First-principles data

1. Ge2 Ni3 Pt1 (P4mm, #99), Ga_Ge (next to 5 Ni and 4 Pt), on 1 of 8 sublattice sites: PBEsol DOS within ~0.4 eV of E_F 0.279 states/eV per atom
2. Cr1 Mn2 Te6 Ti1 (R3, #146), neutral Vac_Te (site 2 of 2), 30-atom supercell, referenced to the pure elements: PET-OMat-S (machine-learned potential) formation energy E_f 1.8 eV
3. Ni1 Sb1 Sn1 (R-3m, #166): HSE06 stiffness matrix element C33 106.4 GPa, stiffness matrix element C44 42.21 GPa, polycrystalline Poisson's ratio ν (Hill average) 0.390
4. Ca1 O10 V4 (Pm, #6): PBEsol+DMFT max. long-lived d moment (PM state) 0.989 μB, largest instantaneous d-electron local moment 1.611 μB
5. LaNiRuGe2 (I-4m2), neutral Ni-on-Ru antisite, 25-atom cell: PBEsol DOS within ~0.4 eV of E_F 0.687 states/eV per atom
6. La3YNi8 (Cm), neutral La vacancy (next to 1 La, 12 Ni and 3 Y), 36-atom cell: r2SCAN+SOC DOS within ~0.4 eV of E_F 0.681 states/eV per atom
7. La1 Nb2 O6 (C2/m, #12), (110) facet, thickness t = 7.3 Å: HSE06 ionization energy 4.4 eV
8. tetragonal TlS (I4/mcm), (100) surface, 7.7 Å film: r2SCAN average nearest-neighbor distance 2.718 Å, film thickness (nucleus to nucleus) 6.608 Å, closest atom–atom distance 2.519 Å
9. As1 Ga4 In1 P4 (R3m, #160), neutral As_Ga (site 4 of 4), supercell size: 30 atoms: HSE06 calculated widest band gap in the vicinity of the Fermi level 0.784 eV, calculated ε(lowest unoccupied) − ε(highest occupied) 0.784 eV
10. Ge1 Te1 (R-3m, #166), 2D form, 1-layer slab: HSE06 calculated energy gap 0.8 eV; vs observed: bulk Ge1 Te1 (distorted rock salt, R3m): band gap 0.6 eV
11. Bi1 La3 Sn4 (I4/mcm, #140), Pb_Sn, on 1 of 16 sublattice sites: r2SCAN lattice constant a 8.789 Å, length of lattice vector c 12.67 Å, average distance from the dopant site to its 9 nearest neighbors 3.385 Å, relative change in volume per atom 0.300 %
12. AgGaSn2 (P4/mmm): HSE06 enthalpy of formation 0.1 eV/atom